Au$_{3}$VTe$_{4}$ (P$\bar{4}$3m)
functional: LAK
calculated minimum direct band gap: 0.830 eV

Mg2CdZnSe4 (I-42m), on the lattice of Mg2CdZnS4
functional: DFT-HSE06
calculated minimum direct band gap: 3.209 eV

Li2H6PtO6 (P-3)
functional: BEEF-vdW
calculated minimum direct band gap: 2.642 eV

Ga2AlPAs2 (I-4m2), -0.8% biaxial strain in the (001) plane
functional: DFT-PBEsol
calculated minimum direct band gap: 1.309 eV

Na5CuSbAs (R3m)
functional: DFT-r2SCAN
calculated minimum direct band gap: 1.097 eV

BaSr3O4 (Cmmm)
functional: r²SCAN+rVV10
calculated minimum direct band gap: 3.115 eV

ordered Cs$_{0.5}$Rb$_{0.5}$MgP (P4mm)
functional: DFT (LDA)
calculated minimum direct band gap: 1.475 eV

ZrSSe (P3m1)
functional: r²SCAN+D3(BJ)
calculated minimum direct band gap: 1.567 eV

SrCu$_{2}$SiS$_{4}$ (I$\bar{4}$2m)
functional: TASK
calculated minimum direct band gap: 2.293 eV
observed: SrCu2SiS4 (P31): smallest direct gap = 3.4 eV (powder, diffuse reflectance)

ordered In$_{1.5}$Ga$_{0.5}$O$_{3}$ (R3)
functional: HISS
calculated minimum direct band gap: 4.112 eV

SrBi2O4 (C2/m), +1% uniaxial strain along [001]
functional: HSE06+D3(BJ)
calculated minimum direct band gap: 3.827 eV
strain energy per atom: 0.172 meV/atom
uniaxial tensile stress (negative in compression): 0.303 GPa

Sn$_{3}$Te$_{2}$I$_{2}$ (C2/m)
functional: DFT-HSE06
calculated minimum direct band gap: 0.968 eV

CsNa$_{2}$LaCl$_{6}$ (R3), in the CsNa$_{2}$YCl$_{6}$ lattice
functional: HISS
calculated minimum direct band gap: 7.247 eV

copper zinc silicon sulfide (Cu$_{2}$ZnSiS$_{4}$) (Pc), +1.5% (001) biaxial strain
functional: ωB97X
calculated minimum direct band gap: 7.757 eV
observed: unstrained Cu2ZnSiS4 (wurtz-stannite, Pmn21): smallest direct gap = 3.32 eV (300 K)

Na$_{2}$SrSiO$_{4}$ (I$\bar{4}$2m)
functional: DFT-PBEsol
calculated minimum direct band gap: 4.460 eV

AlB$_{2}$N$_{3}$ (Cm)
functional: mTASK
calculated minimum direct band gap: 5.051 eV